| Compound | Symmetry | Case | experiment | Method | Calculated VBM–CBM gap [eV] |
|---|---|---|---|---|---|
| potassium niobate | Pm-3m | - | - | DFT-HSE06 | 2.75 |
| silica | C2 | under biaxial strain of +2% in the (001) plane, other dimensions fixed | unstrained SiO2 (amorphous, fused silica): band gap = 8.9 eV | HSE06@PBE | 7.28 |
| yttrium oxytelluride | I4/mmm | biaxial ε∥ = +1%, (001) plane | - | GW (G₀W₀@PBE) | 2.07 |
| Zr5CN4 | C2/m | +3% biaxial strain in the (100) plane, other dimensions held | - | DFT-r2SCAN | 0.00 |
| A-lanthanum oxide | - | under biaxial strain of -3% in the (0001) plane, other dimensions fixed | unstrained La2O3 (P-3m1): band gap = 5.5 eV (optical edge) | DFT-r2SCAN | 4.38 |
| SiGe | R-3m | +3% uniaxial strain along [11-20], other dimensions held | Si0.5Ge0.5 (alloy, amorphous): optical gap = 1.45 eV (film, hydrogenated a-Si,Ge:H, about 50 at.% Ge, glow discharge, Tauc plot) | mBJ | 0.78 |
| Hf2ZrS6 | P-3m1 | biaxial ε∥ = -1.5%, (0001) plane | - | HSE06@PBE | 1.58 |
| RhCuAl6 | P-6m2 | at a pressure of 2.5 GPa | - | DFT-r2SCAN | 0.00 |
| TiIrPd2Si4 | Pm | biaxial ε∥ = -1%, (001) plane | - | DFT (LDA) | 0.00 |
| Mo2SeTe3 | P3m1 | +0.75% biaxial strain in the (0001) plane | - | HSE06@PBE | 0.83 |
| Ga2S2Te | I41md | - | - | DFT-PBEsol | 1.98 |
| t-zirconia | - | - | band gap = 5.8 eV (tetragonal) | DFT-HSE06 | 5.73 |